{"formula": "stibiotantalite (O4SbTa)", "case": "substitutional zinc on the antimony site", "xc": "r2SCAN, against HSE06's band edges", "Zn acceptor level above the valence band maximum [eV]": 0.62, "trap depth of the deepest defect level, relative to the nearest band edge [eV]": 0.62}
{"formula": "Ag2HgS3SeSi", "sg": "Cm, #8", "xc": "r2SCAN", "theoretical density [g/cm3]": 5.56, "ΔE vs. competing phases [meV per atom]": 29, "cohesive energy per atom [eV per atom]": 3.17}
{"formula": "Ir4Sb3Sn (21-31)", "sg": "R3, #146", "xc": "r2SCAN", "remark": "perhaps lowered by a distortion", "surface energy [J m-2]": 0.96}
{"formula": "Sc6WN8", "sg": "Fm-3m", "xc": "the RPA on the rivals' mixture (on r2SCAN's orbitals)", "E_RPA(compound) − E_RPA(competing phases) [meV per atom]": 60}
{"formula": "Ge2O6Ti", "sg": "C2, #5", "xc": "r2SCAN", "calculated smallest direct gap [eV]": 4.93}
{"formula": "V3F14", "sg": "P21/c", "xc": "r2SCAN+rVV10", "remark": "the magnetic order is undecided", "net magnetic moment μ [μB per atom]": 0.06}
{"formula": "LiSe8Sn4", "sg": "C2/m, #12", "xc": "r2SCAN", "K_0 [GPa]": 28}
{"formula": "O5Sr2Zn3", "sg": "Immm, #71", "xc": "HSE06", "net magnetic moment μ [μB per atom]": 0.00}
{"formula": "RuSi", "sg": "P4/nmm, #129", "xc": "HSE06", "calculated E_gap [eV]": 0.00, "measured": "RuSi (P213): band gap = 0.26 eV (electrical transport)"}
{"formula": "C8CsTe (001)", "sg": "C2/m, #12", "xc": "r2SCAN+rVV10", "surface energy [J m-2]": 0.10}
{"formula": "O6OsTa", "sg": "Fm-3m, #225", "xc": "r2SCAN", "theoretical density [g/cm3]": 7.03, "ΔE vs. competing phases [meV per atom]": 67, "cohesive energy per atom [eV per atom]": 6.01, "DOS(E_F) [per eV per atom]": 0.20}
{"formula": "RbAu", "sg": "P63/mmc", "xc": "HSE06", "net magnetic moment μ [μB per atom]": 0.00}
{"formula": "Hf13Mo3N16", "sg": "Pm-3m, #221", "xc": "r2SCAN", "K_0 [GPa]": 281}
{"formula": "Cu2Mg8S9", "sg": "P-31m, #162", "xc": "the study of doping limits (r2SCAN+rVV10, against HSE06's band edges)", "E_F − E_V at the p-type doping limit [eV]": 0.78, "n-type doping limit below the conduction band minimum [eV]": 1.76}
{"formula": "PbMnO3", "sg": "P63mc", "xc": "r2SCAN+U", "theoretical density [g/cm3]": 7.45}
{"formula": "CaGe2Rh3", "sg": "Imma, #74", "xc": "r2SCAN", "G-modulus [GPa]": 75, "E [GPa]": 193}